DFT results

[DFT (r2SCAN)] CoCuIn2 (Fm-3m): electronic density of states near the Fermi level (within about 0.2 eV) = 0.560 states/eV per atom, ⟨vF⟩ = 5.711 10⁵ m/s, direction-averaged Drude plasma frequency = 5.826 eV, ⟨ρλ⟩ (orientational average) = 8.866 10⁻¹⁶ Ω m²
[DFT (r2SCAN)] BaAu2 (P6/mmm), +1% equibiaxial strain in (10-10), other strain components zero: electronic density of states near the Fermi level (within about 0.2 eV) = 0.318 states/eV per atom, ⟨vF⟩ = 6.275 10⁵ m/s, direction-averaged Drude plasma frequency = 4.158 eV, ⟨ρλ⟩ (orientational average) = 24.50 10⁻¹⁶ Ω m², strain-induced change in total energy = 1.827 meV per atom, mean biaxial stress (tension positive) = 1.012 GPa
[DFT (PBE)] Pd2AuInSn (P3m1): electronic density of states near the Fermi level (within about 0.2 eV) = 0.404 states/eV per atom
[DFT (r2SCAN)] B2 CuPd (Pm-3m) (remark: doubtful): electronic density of states near the Fermi level (within about 0.2 eV) = 0.580 states/eV per atom
[DFT (r2SCAN)] IrCuAl3 (P3m1): electronic density of states near the Fermi level (within about 0.2 eV) = 0.189 states/eV per atom, arithmetic mean of the Voigt and Reuss shear moduli = 85.33 GPa, polycrystalline Young's modulus (Hill) = 214.0 GPa, second-order elastic constant C11 = 251.3 GPa, second-order elastic constant C12 = 93.54 GPa, second-order elastic constant C13 = 72.19 GPa
[r2SCAN+D3(BJ)+SOC] VNb2CN2 (I4/mmm), at the lattice parameters of ZrNb2CN2: electronic density of states near the Fermi level (within about 0.2 eV) = 0.551 states/eV per atom
[DFT (PBE)] TaMoN2 (P-6m2): electronic density of states near the Fermi level (within about 0.2 eV) = 0.385 states/eV per atom
[AM05] TiTaNb2 (P4mm), at the lattice parameters of TiTaMo2: electronic density of states near the Fermi level (within about 0.2 eV) = 1.503 states/eV per atom, ⟨vF⟩ = 4.138 10⁵ m/s
[DFT (PBEsol)] bcc molybdenum: electronic density of states near the Fermi level (within about 0.2 eV) = 0.621 states/eV per atom, ⟨vF⟩ = 7.984 10⁵ m/s, direction-averaged Drude plasma frequency = 8.758 eV, ⟨ρλ⟩ (orientational average) = 5.980 10⁻¹⁶ Ω m² [measured: plasma energy 7.46 eV (Drude fit by eye to infrared optical constants); Mo (Im-3m): product of resistivity and mean free path 7.7 10⁻¹⁶ Ω m² (film, 295 K, by Fuchs' model, Fuchs-Sondheimer fit of resistivity against thickness)]
[DFT (LDA)] L12 TaCo3 (Pm-3m): electronic density of states near the Fermi level (within about 0.2 eV) = 1.014 states/eV per atom, ⟨vF⟩ = 2.557 10⁵ m/s
[PW91] Ca3SiN (Pm-3m), at the lattice parameters of Ca3GeN: electronic density of states near the Fermi level (within about 0.2 eV) = 0.760 states/eV per atom
[DFT (LDA)] alpha-aluminum, +1.6% equibiaxial strain in (111), other strain components zero: electronic density of states near the Fermi level (within about 0.2 eV) = 0.391 states/eV per atom, ⟨vF⟩ = 15.04 10⁵ m/s, direction-averaged Drude plasma frequency = 12.62 eV, in-plane Drude plasma frequency = 12.71 eV, ħω_p,c = 12.46 eV, ⟨ρλ⟩ (orientational average) = 4.915 10⁻¹⁶ Ω m² [measured: unstrained Al (Fm-3m): plasma energy 12.5 eV (Drude fit to optical data), plasma energy 14.98 eV, plasma energy 14.76 eV (Drude fit to measurements, epsilon infinity taken as 1), product of resistivity and mean free path 7.6 10⁻¹⁶ Ω m² (single crystal, by Fuchs' model, residual resistivity against thickness)]
[DFT (r2SCAN)] MoTaNbC3 (I4mm): electronic density of states near the Fermi level (within about 0.2 eV) = 0.364 states/eV per atom
[DFT (r2SCAN)] cubic titanium carbide, +1.2% biaxial strain parallel to (001): electronic density of states near the Fermi level (within about 0.2 eV) = 0.131 states/eV per atom, direction-averaged Drude plasma frequency = 3.756 eV, in-plane Drude plasma frequency = 3.766 eV, ħω_p,c = 3.736 eV, ⟨ρλ⟩ (orientational average) = 24.02 10⁻¹⁶ Ω m², in-plane ρλ product = 24.12 10⁻¹⁶ Ω m²
[DFT (r2SCAN)] fcc Ir (Fm-3m): electronic density of states near the Fermi level (within about 0.2 eV) = 0.877 states/eV per atom, ⟨vF⟩ = 8.174 10⁵ m/s, direction-averaged Drude plasma frequency = 10.78 eV, ⟨ρλ⟩ (orientational average) = 3.737 10⁻¹⁶ Ω m² [measured: Ir (Fm-3m): product of resistivity and mean free path 3.8 10⁻¹⁶ Ω m² (film, 295 K, by Fuchs' model, Fuchs-Sondheimer fit of resistivity against thickness)]
[DFT (PBEsol)] CrC2 (P6222): electronic density of states near the Fermi level (within about 0.2 eV) = 0.506 states/eV per atom